Computed values

Crystal, Space group, System, measured, Functional, Remark, Result
GdCoC2, Cc, -, -, PBEsol+SOC, -, magnetization M 1.74 μB per atom
C9H3Cl2NO2S, C2/c, at 1.5 GPa, "C9H3Cl2NO2S (C2/c) at ambient pressure: volume 13.11 Å³/atom (120 K, diffraction)", HSE06+D3, -, average volume per atom 12.1 Å3/atom
PdS2Br6, P-1, -, -, rVV10, -, calculated minimum direct band gap 1.016 eV
cubic perovskite SrNbO3, Pm-3m, (111)-plane biaxial strain: +1.6%, -, DFT (r2SCAN), -, N(E) within ~0.2 eV of E_F 0.246 states/eV per atom; strain-induced change in total energy 5.425 meV atom⁻¹; direction-averaged in-plane stress σ_ip (positive for tension) 4.289 GPa
TiNb2Ru4Al, R-3m, "+2% biaxial strain in the (0001) plane, other dimensions held", -, SevenNet-0 (machine-learned potential), -, strain-induced change in total energy 16.04 meV atom⁻¹; direction-averaged in-plane stress σ_ip (positive for tension) 8.038 GPa
GaB2NSb2, P3m1, -, -, LDA+SOC, -, N(E) within ~0.2 eV of E_F 0.085 states/eV per atom
TaV2Ge2, P4/mbm, +1% uniaxial strain along [100], -, DFT (r2SCAN), -, unit cell dimension c 3.286 Å; crystal density 9.612 g/cm^3; average nearest-neighbour interatomic distance 2.534 Å; shortest Ta nearest-neighbour distance 2.609 Å; longest Ta–X distance (X = first-shell neighbor) 2.632 Å; average transverse strain -0.489 %
VAu4, C2/m, (100)-plane biaxial strain: +3%, -, hybrid DFT (HSE06), -, calculated band gap 0.00 eV
Nb4Mo8IrRh3, Cm, -3% biaxial strain in the (001) plane, -, hybrid DFT (HSE06), -, average volume per atom 15.0 Å3/atom
Mo, -, +1.2% uniaxial strain parallel to [001], -, spline MEAM (force field), -, strain-induced change in total energy 2.455 meV atom⁻¹; applied uniaxial stress (σ > 0 for tension) 4.107 GPa
Fr4K2ICl5, P-3m1, at 2 GPa, -, HSEsol, -, calculated band gap 4.34 eV
In2CN2O2, P63/mmc, -, -, GAM, -, elastic constant C33 160.6 GPa; elastic constant C44 15.26 GPa; isotropic Poisson ratio (VRH) 0.454; polycrystalline P-wave velocity 4.923 km/s; shear sound speed (polycrystalline) 1.431 km/s; Θ_D (elastic) 205.5 K
ScInPbCl6, P312, -, -, DFT (r2SCAN), -, frequency of the lowest Γ-point optical mode (negative values denote imaginary frequencies) -30.28 cm-1
chalcostibite CuSbS2, -, -2.4% uniaxial strain parallel to [010], unstrained CuSbS2 (Pnma): volume 20.69 Å³/atom (diffraction), CHGNet 0.3.0+D3(BJ) (machine-learned potential), doubtful: it relaxed to a cell whose proportions differ from the given one's by over 8%, average volume per atom 19.6 Å3/atom
Pd3Pb4, R-3m, -, -, optB88-vdW, -, N(E) within ~0.2 eV of E_F 0.439 states/eV per atom
CrMn3Ni2, Amm2, (001)-plane biaxial strain: +2.4%, -, DFT (PBEsol), doubtful: two programs disagree under PBEsol, k (589 nm) 5.654; k (193 nm) 2.105
MnV2B4, Immm, -, -, DFT (PBEsol), -, magnetization M 0.22 μB per atom
Sr3CaAu6Ag2, F222, -, -, DFT (PBEsol), -, N(E) within ~0.4 eV of E_F 0.349 states/eV per atom
Ti2MnPt2CoAl2, C222, ordered variant in P-4m2, -, DFT (r2SCAN), -, magnetization M 0.24 μB per atom
C8H9N3O2S2, P-1, -, -, HSE06+D3(BJ), -, calculated band gap 3.57 eV
GaBiTe2, P-1, -, -, BEEF-vdW, doubtful: it includes the strain energy of another functional's geometry, E_f -0.06 eV atom⁻¹
Co4In3Ni3, P3m1, keeping the Co4Pd3Ni3 lattice, -, DFT (r2SCAN), -, magnetization M 0.86 μB per atom
Ni4AuIn, C2/m, at 7.5 GPa, -, vdW-DF-C09, -, N(E) within ~0.2 eV of E_F 1.170 states/eV per atom
C6H4Br2O2S, Pc, -, -, HSE06+D3, -, average volume per atom 14.3 Å3/atom
Pd3Ag2Sb, Cmmm, -, -, revTPSS, -, N(E) within ~0.2 eV of E_F 0.441 states/eV per atom
Nb3SnO6, P6_322, -, -, BEEF-vdW, -, E_f -2.20 eV atom⁻¹
beta-BiNbO4, -, (010)-plane biaxial strain: -1%, -, DFT (r2SCAN), doubtful, conduction-band effective mass 1.03 mₑ
PbTaNbV2O11, R3m, (0001)-plane biaxial strain: -1%, -, hybrid DFT (HSE06), -, calculated band gap 3.85 eV
AgInZnGeTe4, I-4, -, -, DFT (r2SCAN), -, conduction-band effective mass 0.29 mₑ
SrCaTe4, P4/nbm, -, -, HSEsol, -, calculated minimum direct band gap 1.628 eV
CeCoSb2, P4/nmm, (110)-plane biaxial strain: +1.6%, -, optB86b-vdW+SOC, -, magnetization M 0.20 μB per atom
Th2NAsO, Cm, -, -, hybrid DFT (HSE06), -, total energy with respect to the P3m1-ordered phase 0.253 meV atom⁻¹